{"formula": "BaCdSe2", "sg": "Pnma", "case": "(001) surface", "xc": "the study of adsorption in HSE06+D4 (starting from r²SCAN's structures)", "adsorption energy of O by HSE06+D4 [eV]": 1.90, "adsorption energy of S by HSE06+D4 [eV]": 0.52, "adsorption energy of O less that of S by HSE06+D4 [eV]": 1.38}
{"formula": "Pt2GaSi", "sg": "Pmn21", "xc": "DFT (r2SCAN)", "density [g/cm³]": 13.15, "energy above competing phases [meV/atom]": 11, "cohesive energy [eV/atom]": 5.46, "states at Fermi level [per eV per atom]": 0.19}
{"formula": "HfTaO3N", "sg": "No. 14", "xc": "DFT (r2SCAN)", "formation energy [eV/atom]": -3.0}
{"formula": "Ti6Al2Ge4C3", "sg": "No. 15", "xc": "DFT (r2SCAN)", "density [g/cm³]": 5.06, "energy above competing phases [meV/atom]": 81, "cohesive energy [eV/atom]": 5.56, "states at Fermi level [per eV per atom]": 0.42}
{"formula": "Y2Ti2Si2O11", "sg": "No. 14", "xc": "DFT (r2SCAN)", "bulk modulus [GPa]": 119}
{"formula": "TiSn2O6", "sg": "No. 60", "xc": "G0W0 with the Bethe-Salpeter equation (from r²SCAN)", "remark": "only a floor, since the binding energy is only a ceiling", "calculated optical gap by G0W0 and the Bethe-Salpeter equation [eV]": 4.01, "energy of the lowest direct exciton by G0W0 and the Bethe-Salpeter equation [eV]": 4.01}
{"formula": "SrLuGa3S7", "sg": "No. 159", "xc": "r²SCAN+rVV10", "magnetic moment [μB/atom]": 0.0}
{"formula": "ordered Na0.5Li0.5BiO3", "sg": "No. 2", "xc": "hybrid DFT (HSE06)", "magnetic moment [μB/atom]": 0.0}
{"formula": "AlSe2", "sg": "No. 164", "xc": "r²SCAN+rVV10", "density [g/cm³]": 4.92, "energy above competing phases [meV/atom]": 214, "cohesive energy [eV/atom]": 3.66, "states at Fermi level [per eV per atom]": 0.61}
{"formula": "ordered Ga0.5Al1.5O3", "sg": "No. 146", "xc": "G0W0 with spin-orbit coupling", "calculated band gap [eV]": 8.1, "observed": "Ga0.5Al1.5O3 (alloy, R-3c): band gap 7.88 eV (film, XPS energy-loss onset)"}
{"formula": "CsGa(SeO4)2", "sg": "R-3", "xc": "r²SCAN+rVV10", "volume [Å³/atom]": 16}
{"formula": "AgHfIrS4", "sg": "No. 74", "xc": "DD-r²SCANH with spin-orbit coupling", "calculated band gap [eV]": 1.3}